Simulation summary

formula  space group  case  measured  theory  cell volume per atom [A^3/atom]
ScMg$_{3}$S$_{4}$  Cmmm  -  -  N12  16.9
Ti2Mo2GeSi  P4mm  -  -  r²SCAN  15.7
Ta5Pt  Cmmm  -  -  PBEsol  17.1
Mg$_{2}$Si  Fm$\bar{3}$m  -  volume 21.22 Å³/atom (diffraction)  r²SCAN  21.2
In$_{3}$Ru  P4$_{2}$/mnm  +1.2% biaxial strain parallel to (110)  -  r²SCAN  22.9
Au$_{3}$W  P6$_{3}$/mmc  -  -  r²SCAN+rVV10  16.8
Sn$_{2}$CaSe$_{3}$  P$\bar{3}$m1  -  -  PBEsol  26.5
SbGa$_{3}$N$_{2}$As$_{2}$  P3m1  -  -  LDA  16.6
Au$_{2}$PSe$_{4}$  I$\bar{4}$2m  -  -  PBEsol  24.3
InLi$_{2}$BS$_{4}$  I$\bar{4}$  -  -  r²SCAN  18.8
Ru2Al3  I4/mmm  -  -  r²SCAN-L  13.6
In$_{2}$AuSrGe  I4mm  +1% [110] uniaxial strain  -  HSE03  25.0
Ru$_{2}$Ni$_{2}$CaBaGe$_{4}$  C222  -  -  LDA  17.8
Al$_{2}$MgGeN$_{4}$  I$\bar{4}$2m  -1.5% biaxial strain parallel to (100)  -  SevenNet-0 (machine-learned potential)  11.2
β-Cu2HgI4  I-42m  +3% uniaxial strain along [001]  unstrained Cu2HgI4 (I-42m): volume 32.45 Å³/atom (diffraction)  LDA  31.5
TlK$_{2}$AsF$_{6}$  R3  -  -  PBEsol  18.8
Al$_{4}$GaPSb$_{4}$  R3m  +2% biaxial strain parallel to (0001)  -  PBEsol  28.0
InGaTe2  R-3m  -  -  LDA  25.9
GeSi$_{4}$C$_{5}$  I$\bar{4}$  -  -  PET-OMAD-S (machine-learned potential)  10.6
AlScMgO$_{4}$  Imma  -  -  PBEsol  10.7
ZnMgSe$_{2}$  P$\bar{4}$m2  m/n superlattice, m = 4, n = 4  -  PBEsol  24.2
Al$_{3}$PSb$_{2}$  P3m1  -  -  B1WC  25.8
AlAsS4  I-4  -  -  TM  23.0
ZnSrO$_{2}$  Cmcm  -  ZnSrO2 (Pnma): volume 13.90 Å³/atom (diffraction)  LDA  13.2
AuCsF$_{6}$  R$\bar{3}$m  -  -  optPBE-vdW  18.7
Ni$_{2}$PdCo  R3m  +1.2% biaxial strain parallel to (0001)  -  HSE06  13.3
Ni2GaAl  Fm-3m  -  -  r²SCAN  11.8
SrCs$_{2}$F$_{4}$  I4/mmm  -1% biaxial strain parallel to (001)  -  r²SCAN+rVV10+SOC  23.0
GdCsO$_{2}$  P6$_{3}$/mmc  -  -  HSE06  19.1
LaAs$_{2}$O$_{4}$I  P4/mmm  -  -  r²SCAN-L  16.7
AlNiAgTi  F$\bar{4}$3m  -  -  BEEF-vdW  15.0
GaZn$_{3}$O$_{4}$  I$\bar{4}$2m  -  -  r²SCAN  12.1